With HSE, we obtain for BaFeMo2O8 (space group C2/m, monoclinic) a max. abs. magnetic moment per Fe atom (within atomic spheres) of 3.48 μB.
With HSE, we obtain for PbCuHgO4 (space group Imma, orthorhombic) a max. abs. magnetic moment per Cu atom (within atomic spheres) of 0.74 μB and a max. abs. magnetic moment per O atom (within atomic spheres) of 0.12 μB.
With HSE, we obtain for CuCrAsO6 (space group P42nm, tetragonal) a max. abs. magnetic moment per Cr atom (within atomic spheres) of 1.69 μB, a max. abs. magnetic moment per Cu atom (within atomic spheres) of 1.13 μB and a max. abs. magnetic moment per O atom (within atomic spheres) of 0.19 μB.
With HSE, we obtain for K2Fe2Cl7 (space group C2/m, monoclinic) a max. abs. magnetic moment per Fe atom (within atomic spheres) of 3.74 μB and a max. abs. magnetic moment per Cl atom (within atomic spheres) of 0.15 μB.
Calculations on In3UCl7 (space group Cm, monoclinic) with HSE yield a max. abs. magnetic moment per U atom (within atomic spheres) of 1.87 μB.
Calculations on C2H4CuN8O2 (space group P-1, triclinic) with HSE yield a max. abs. magnetic moment per Cu atom (within atomic spheres) of 0.78 μB.
With HSE, we obtain for SrCuHg2F8 (space group P-1, triclinic) a max. abs. magnetic moment per Cu atom (within atomic spheres) of 0.81 μB.
With HSE, we obtain for BaRuO3 (space group P3m1, trigonal) a max. abs. magnetic moment per Ru atom (within atomic spheres) of 0.82 μB and a max. abs. magnetic moment per O atom (within atomic spheres) of 0.11 μB.
Calculations on Ni2CoCl6 (space group C2/m) with HSE yield a max. abs. magnetic moment per Co atom (within atomic spheres) of 2.68 μB, a max. abs. magnetic moment per Ni atom (within atomic spheres) of 1.68 μB and a max. abs. magnetic moment per Cl atom (within atomic spheres) of 0.14 μB.
Calculations on FeVO4-II with HSE yield a max. abs. magnetic moment per Fe atom (within atomic spheres) of 4.04 μB. Measurements on FeVO4 (P-1) find an ordered moment of 4.51 μB (for Fe, the largest of three sites, along the ellipse's major axis, at 2 K, by neutron diffraction).
Calculations on KBe2CrF8 (space group R-3, rhombohedral) with HSE yield a max. abs. magnetic moment per Cr atom (within atomic spheres) of 2.44 μB.
Calculations on MgV2O2F6 (space group P1, triclinic) with HSE yield a max. abs. magnetic moment per V atom (within atomic spheres) of 0.76 μB and a max. abs. magnetic moment per O atom (within atomic spheres) of 0.11 μB.
Calculations on NaCu2HfCl8 (space group P-1, triclinic) with HSE yield a max. abs. magnetic moment per Cu atom (within atomic spheres) of 0.36 μB.
With HSE, we obtain for MnIn3Br5 (space group I4/mcm, tetragonal) a max. abs. magnetic moment per Mn atom (within atomic spheres) of 4.42 μB.
Calculations on Rb6SiF12 (space group R-3) with HSE yield a max. abs. magnetic moment per F atom (within atomic spheres) of 0.34 μB.
With HSE, we obtain for V9O22 (space group P21, monoclinic) a max. abs. magnetic moment per V atom (within atomic spheres) of 0.67 μB.
With HSE, we obtain for BaMgF6 (space group C2/m) a max. abs. magnetic moment per F atom (within atomic spheres) of 0.48 μB.
With HSE, we obtain for CsFe2P5O16 (space group Pc) a max. abs. magnetic moment per Fe atom (within atomic spheres) of 4.09 μB.
With HSE, we obtain for BiMnSbO6 (space group P42nm, tetragonal) a max. abs. magnetic moment per Mn atom (within atomic spheres) of 3.87 μB.
Calculations on CaAgCrF6 (space group P-31c) with HSE yield a max. abs. magnetic moment per Cr atom (within atomic spheres) of 2.44 μB.
With HSE, we obtain for CuNiCr2O8 (space group C2/m, monoclinic) a max. abs. magnetic moment per Ni atom (within atomic spheres) of 1.68 μB and a max. abs. magnetic moment per Cu atom (within atomic spheres) of 0.76 μB.
Calculations on SrHg2F8 (space group I422, tetragonal) with HSE yield a max. abs. magnetic moment per Hg atom (within atomic spheres) of 0.36 μB and a max. abs. magnetic moment per F atom (within atomic spheres) of 0.17 μB.
Calculations on Li2CrVO4 (space group C2/m, monoclinic) with HSE yield a max. abs. magnetic moment per Cr atom (within atomic spheres) of 2.44 μB and a max. abs. magnetic moment per V atom (within atomic spheres) of 1.51 μB.
Calculations on Li5Ni3Mn2O10 (space group P-1, triclinic) with HSE yield a max. abs. magnetic moment per Mn atom (within atomic spheres) of 2.62 μB and a max. abs. magnetic moment per Ni atom (within atomic spheres) of 1.65 μB.
Calculations on Ni5(SeO3)4Cl2 (space group P-1, triclinic) with HSE yield a max. abs. magnetic moment per Ni atom (within atomic spheres) of 1.71 μB.
Calculations on NiP4O11 (space group P21/c, monoclinic) with HSE yield a max. abs. magnetic moment per Ni atom (within atomic spheres) of 1.77 μB.
With HSE, we obtain for YVSbO6 (space group Cc, monoclinic) a max. abs. magnetic moment per V atom (within atomic spheres) of 0.80 μB.
Calculations on CuNiAlF6 (space group P-31c) with HSE yield a max. abs. magnetic moment per Ni atom (within atomic spheres) of 1.76 μB.
Calculations on FrRb2PtO2 (space group Pnnm) with HSE yield a max. abs. magnetic moment per Pt atom (within atomic spheres) of 0.43 μB and a max. abs. magnetic moment per O atom (within atomic spheres) of 0.21 μB.
Calculations on RbUBr5 (space group C2/c, monoclinic) with HSE yield a max. abs. magnetic moment per U atom (within atomic spheres) of 1.94 μB.
With HSE, we obtain for Na4TlCe3S8 (space group R-3m, rhombohedral) a max. abs. magnetic moment per Ce atom (within atomic spheres) of 0.97 μB.
With HSE, we obtain for KNiPaO4 (space group Imma, orthorhombic) a max. abs. magnetic moment per Ni atom (within atomic spheres) of 1.71 μB.